Task: estimate the r2SCAN result for a (001)-oriented surface of rammelsbergite (nickel diarsenide) in Pnnm (5.4 Å thick).
Answer: surface energy 1.21 J/m2

Task: estimate the PBE result for In4AlGaP4As2 in Cm.
Answer: volume 25.4 Å³/atom

Q: What does PBEsol give for Al<sub>2</sub>PN in P-4m2 (remark: doubtful)?
A: The density of states within about 0.4 eV of the Fermi level is 0.097 states/eV per atom.

Task: estimate the Stillinger-Weber (force field) result for Cd<sub>3</sub>ZnTeSe<sub>3</sub> in Amm2.
Answer: shear modulus (Hill average) 29.01 GPa, Young's modulus (Hill average) 73.97 GPa, highest zone-centre vibration of the computed cell 295.8 cm⁻¹, energy of mixing from Cd3ZnTe4 and Cd3ZnSe4 in the Amm2 structure -5.801 meV/atom, Poisson's ratio (Hill average) 0.275 and longitudinal speed of sound in a polycrystal 4.046 km/s

Q: What does r2SCAN give for NbWSe<sub>4</sub> in Cm?
A: The density of states within about 0.2 eV of the Fermi level is 0.455 states/eV per atom.

Q: What does MACE-MPA-0 (machine-learned potential) give for the HgGaAlO<sub>4</sub>(11-20) surface in R3m (4.7 Å thick)?
A: The surface energy is 0.09 J/m2.

Task: estimate the PET-OMAD-S+D3(BJ) (machine-learned potential) result for the rocksalt lithium fluoride(001) surface (22.0 Å thick).
Answer: surface energy 0.72 J/m2
As measured, LiF (Fm-3m) has a surface energy of 0.34 J/m² (single crystal).

Task: estimate the PBE result for the monoclinic dilithium carbonate(001) surface (5.8 Å thick).
Answer: ionization energy 5.95 eV

Q: What does AM05 give for a 2D sheet of BiSbSTe<sub>2</sub>?
A: The electron affinity is 4.31 eV.

Q: What does PBEsol give for a P dopant on a C site (PC) (site 1 of 2) in tantalum monocarbide in P6<sub>3</sub>mc (substituted fraction x = 1/16)?
A: The density of states within about 0.4 eV of the Fermi level is 0.438 states/eV per atom.

Q: What does SevenNet-l3i5 (machine-learned potential) give for Ag8O3F in P-3m1?
A: The shear modulus (Hill average) is 26.78 GPa, the Young's modulus (Hill average) is 73.96 GPa, the elastic constant C11 is 132.5 GPa, the elastic constant C12 is 78.21 GPa, the elastic constant C13 is 85.47 GPa and the elastic constant C33 is 181.2 GPa.

Task: estimate the PBEsol result for a neutral O interstitial (O<sub>i</sub>) in Mn<sub>2</sub>ZrTiO<sub>6</sub> in R3 (40-atom supercell).
Answer: largest shift of a host atom 1.041 Å

Task: estimate the PBE result for a neutral Si-on-Ta antisite (SiTa) (site 2 of 2) in TaSiC<sub>2</sub> in P3m1 (supercell size: 32 atoms, reference: pure elements).
Answer: formation energy 0.57 eV

Q: What does PET-OMat-S (machine-learned potential) give for VPt<sub>3</sub> in Pm-3m?
A: The formation energy is -0.44 eV/atom.
Experimentally, VPt3 (I4/mmm) has a formation enthalpy of -110 kJ/mol (direct synthesis calorimetry at 1473 K).

Task: estimate the PBE result for the TaV(100) surface in Cmmm (4.8 Å thick).
Answer: work function 3.63 eV

Q: What does PBEsol give for the (11-20) surface plane of Pt2 S1 Se1 Te2 in P3m1 (film 7.8 angstroms in thickness)?
A: The work function is 5.06 eV.

Task: estimate the r2SCAN result for SnS2 in Fd-3m.
Answer: shear modulus (Hill average) 29.76 GPa, Young's modulus (Hill average) 73.15 GPa, elastic constant C11 71.98 GPa, elastic constant C12 31.51 GPa, elastic constant C44 38.54 GPa and Poisson's ratio (Hill average) 0.229

Q: What does revPBE give for the TaW<sub>2</sub>(10-10) surface in P-3m1 (11.8 Å thick)?
A: The density of states within about 0.2 eV of the Fermi level is 0.670 states/eV per atom.

Task: estimate the PBE+D3(BJ) result for a sheet of Al2SeS in P63mc (3 layers).
Answer: mean distance to the nearest neighbour 2.382 Å, height between the outermost atoms 20.85 Å and mean spacing of the layers 8.014 Å

Task: estimate the PBE result for a Co dopant on a Li site (CoLi) in LiSrSbS<sub>3</sub> in P2<sub>1</sub>/c (substituted fraction x = 1/4).
Answer: substitution energy 2.87 eV

Task: estimate the optB88-vdW result for a Cl dopant on a Se site (ClSe) (site 3 of 6) in Pt<sub>4</sub>SSe<sub>6</sub>Te in P3m1 (substituted fraction x = 1/24).
Answer: density of states within about 0.4 eV of the Fermi level 0.294 states/eV per atom

Task: estimate the HSE06 result for the zincblende Si<sub>0.5</sub>Ge<sub>0.5</sub>(110) surface in F-43m (H-passivated thin film, t = 7.9 Å).
Answer: ionization energy 5.05 eV

Q: What does LDA give for K<sub>2</sub>O<sub>6</sub>BrCl in R3m?
A: The bulk modulus is 29 GPa.

Task: estimate the PBEsol result for a N dopant on an O site (NO) (site 3 of 4) in K<sub>6</sub>Si<sub>2</sub>O<sub>7</sub> in P2<sub>1</sub>/c (substituted fraction x = 1/14).
Answer: substitution energy 5.34 eV